dhcp palladium (P6₃/mmc, No. 194), (101̄0) facet, 4.7 Å thick
functional: DFT-PBEsol
density of states within about 0.2 eV of the Fermi level: 1.781 states/eV per atom

PdCu₂Rh₃ (P6̄2m, No. 189)
functional: DFT-PBE
magnetic moment: 0.3 μB per atom

Ga₈Ca₃ (C2/m, No. 12), Sn replacing Ga (site 2 of 4), site fraction 1/24
functional: DFT (LDA)
remark: doubtful: it includes the strain energy of another functional's geometry
substitution energy: 0.2 eV

Al₃Ga₂As₅ (Cm, No. 8), (112̄0) facet, 8.0 Å thick
functional: hybrid DFT (HSE06)
calculated smallest direct gap: 2.184 eV

K₄Br₃Cl (Im3̄m, No. 229)
functional: PBE0
calculated band gap: 6.2 eV

2H-NbS2 (P63/mmc), sheet, 1 layer
functional: DFT (LDA)
work function: 6.3 eV

RhCoAl2 (P4/mmm)
functional: WC
density of states within about 0.2 eV of the Fermi level: 0.354 states/eV per atom
mean Fermi velocity: 3.569 10⁵ m/s
spin polarisation near the Fermi level: 24.67 %
largest spin moment on one atom: 0.281 μB

Al₂TiRu₃ (P3̄m1, No. 164)
functional: DFT (LDA)
density of states within about 0.4 eV of the Fermi level: 0.600 states/eV per atom

Ti₃CN₂ (P3̄m1, No. 164)
functional: DFT-PBE
density of states within about 0.4 eV of the Fermi level: 0.378 states/eV per atom

Pb₂SSe (R3̄m, No. 166), (112̄0) facet, 6.4 Å thick
functional: DFT-PBEsol
surface energy: 0.6 J/m²

SnGe₄C (P3m1, No. 156), (112̄0) facet, 3.9 Å thick
functional: DFT-PBE
surface energy: 0.3 J/m²

Nb₅CN₄ (I4/m, No. 87), (1 1 0) facet, 9.9 Å thick
functional: DFT (r2SCAN)
work function: 3.1 eV

rocksalt zirconium(III) nitride (Fm3̄m, No. 225), (0 0 1) facet, 18.2 Å thick
functional: optB88-vdW
remark: doubtful: it includes the strain energy of another functional's geometry
surface energy: 1.6 J/m²

MoTiS₂Te₂ (P3m1, No. 156), Sb replacing S (next to 3 Mo), site fraction 1/8
functional: DFT (LDA)
density of states within about 0.4 eV of the Fermi level: 0.545 states/eV per atom

α-germanium(II) selenide
functional: rev-vdW-DF2
lattice constant a: 11.07 Å
lattice constant b: 3.899 Å
lattice constant c: 4.373 Å
density: 5.336 g/cm³
mean distance to the nearest neighbour: 2.585 Å
mean spacing of the layers: 5.534 Å
lab value: a = 10.82, c = 4.403 Å (orthorhombic black-phosphorus-like, Pnma setting, X-ray diffraction, on the paper's own axes), density 5.6 g/cm³ (orthorhombic, 298 K)

NiNbSi (F4̄3m, No. 216)
functional: DFT-PBE
remark: doubtful
density of states within about 0.4 eV of the Fermi level: 0.847 states/eV per atom